With r2SCAN+D3(BJ), we obtain for In3GaSe2S2 [R3m] (+1.6% biaxial strain in the (0001) plane) a calculated smallest direct gap of 0.651 eV.

Calculations on VMoN2 [P-6m2] (-1% biaxial strain in the (0001) plane) with DFT (LDA) yield a volume of 8.9 Å³ per atom.

With rSCAN, we obtain for CsCl-type CoSi a magnetic moment of 0.44 μB per atom.

Calculations on ZnHgI4 [P-4m2] (-2.4% biaxial strain in the (001) plane) with PET-OMat-S+D3(BJ) (machine-learned potential) yield an energy relative to the unstrained cell of 3.910 meV/atom and a mean in-plane stress, positive in tension of -0.716 GPa.

With DFT-PBEsol, we obtain for Sr2RuSnO6 [C2/m] (-0.5% uniaxial strain along [100]) a lattice constant a of 9.674 Å, a lattice constant b of 5.610 Å, a lattice constant c of 5.705 Å, a density of 6.441 g/cm³, a mean distance to the nearest neighbour of 2.092 Å and a shortest distance from Sn to its first shell of neighbours of 2.053 Å.

With PET-MAD-S 1.6 (machine-learned potential), we obtain for CdZnS2 [P3m1] (P3m1 order with 38% unlike pairs) an energy relative to the P3m1 order with 25% unlike pairs of 1.058 meV/atom.

Calculations on AgMg2OH3 [P4/mmm] with RPBE yield a density of states within about 0.2 eV of the Fermi level of 0.070 states/eV per atom.

With DFT-r2SCAN, we obtain for BAl2Sb3 [I-4m2] a volume of 25.6 Å³ per atom.

With DFT-PBE, we obtain for CoNi2Si6 [Immm] (+2% uniaxial strain along [100]) a density of states within about 0.2 eV of the Fermi level of 0.157 states/eV per atom.

Calculations on MnNiAlO4 [Imma] with PBE+U yield a formation energy of -2.22 eV per atom.

With DFT-PBEsol, we obtain for AgLiS [Pnma] a formation energy of -0.62 eV per atom.

With GLLB-SC, we obtain for InGa3Se3S [P3m1] (at 6 GPa) a hole mass (harmonic mean over directions) of 0.263 m_e.

With DFT-PBE, we obtain for Zn2InGaO5 [P63/mmc] a volume of 12.3 Å³ per atom.

Calculations on CaCN2 [R-3m] (+2.4% uniaxial strain along [11-20], other dimensions held) with DFT-PBE yield a static dielectric constant of 8.8.

Calculations on rock-salt SrO [Fm-3m] with optB88-vdW yield a volume of 17.3 Å³ per atom. Experiment gives it a volume of 17.19 Å³/atom (298 K, diffraction).

Calculations on InAlSb2 [R3m] (-3% uniaxial strain along [0001]) with DFT-PBE yield an energy relative to the unstrained cell of 7.030 meV/atom and a uniaxial stress, positive in tension of -2.232 GPa.